Sc3Ir2In [P4/mmm]; GGA-PBEsol (remark: doubtful); mean free path le of conduction electrons at 300 K 11.76 nm
RuPt [Pmma, orthorhombic], lattice fixed to that of RuRh; r²SCAN; calculated energy band gap 0.0 eV
Ti3RuAg4 [P4/mmm, tetragonal], lattice fixed to that of Ti3RuPd4; AM05; density of states within about 0.2 eV of the Fermi energy 0.766 states/eV per atom; near-EF spin polarization -1.08 %; largest local magnetic moment (spin contribution) 0.380 Bohr magnetons
famatinite Cu3SbS4; r²SCAN (remark: without LO-TO splitting); maximum zone-center phonon frequency (no LO-TO splitting) 317 cm^-1; vs observed: Cu3SbS4 (I-42m): highest zone-centre phonon 340 cm⁻¹ (nanostructure, micro-Raman)
W3Ti [Pm-3n, cubic]; r²SCAN; D_calc 15.46 g/cm³; ⟨dNN⟩ 2.599 angstrom; unit-cell parameter a 5.050 angstrom; Ti-site bond length averaged over the 12 nearest neighbours 2.823 angstrom
MoMn5 [C2/m, monoclinic]; PET-OMat-S (machine-learned potential); atomic volume 12 Å^3/atom
Y2ScInN4 [Pmm2, orthorhombic], -2.4% uniaxial strain parallel to [001]; GGA-PBEsol; strain energy 7.672 meV per atom; σ_uniaxial (tensile > 0) -7.782 GPa
NaGeCl3 [R3c, rhombohedral], (0001)-plane biaxial strain: +2.25%, cell clamped out of plane; r2SCAN+D3(BJ)-ATM; lowest zone-center optical phonon frequency (negative if imaginary) 38.84 cm^-1; average high-frequency dielectric constant 2.707; zero-frequency electronic refractive index (directional average) 1.645; signed birefringence (nε − nω) -0.035
hexagonal ZrO [P-62m], +5.4% shear strain between [0001] and [1-100]; HSE03; calculated energy band gap 0.0 eV
full-Heusler TiCo2Ge; WC; net spin moment 0.5 μB per atom; vs observed: saturation moment per atom 0.485 μB (L2_1)
PbTi2SnO6 [Amm2, orthorhombic], biaxial ε∥ = +1.2%, (001) plane; LDA (remark: doubtful: it relaxed to a cell whose proportions differ from the given one's by over 8%); strain energy 1.567 meV per atom; mean in-plane stress (negative in compression) 1.844 GPa
Na2TiWN4 [I-4, tetragonal]; r²SCAN (remark: doubtful); electron effective mass m* 0.85 m₀
V3WGa2C2 [P3m1, trigonal]; PET-OMat-S (machine-learned potential); atomic volume 12 Å^3/atom
CdAlSbSe [R3m, rhombohedral]; r²SCAN; unit-cell parameter a 4.353 angstrom; c-axis lattice parameter 21.25 angstrom; D_calc 4.860 g/cm³; ⟨dNN⟩ 2.555 angstrom; min. Se–1NN distance 2.426 angstrom; maximum distance from Se to its first-shell neighbors 2.709 angstrom
Au3Cu5 [Cmmm, orthorhombic]; HSE; lowest zone-center optical phonon frequency (negative if imaginary) 66.33 cm^-1
RbBiSTe [R3m, rhombohedral]; GGA-PBEsol; single-crystal elastic constant C33 53.00 GPa; single-crystal elastic constant C44 20.45 GPa; Poisson's ratio (Voigt–Reuss–Hill average) 0.269; longitudinal wave velocity of the polycrystalline aggregate 3.141 km s⁻¹; polycrystalline shear wave velocity 1.766 km s⁻¹; Debye temperature (elastic) 183.2 K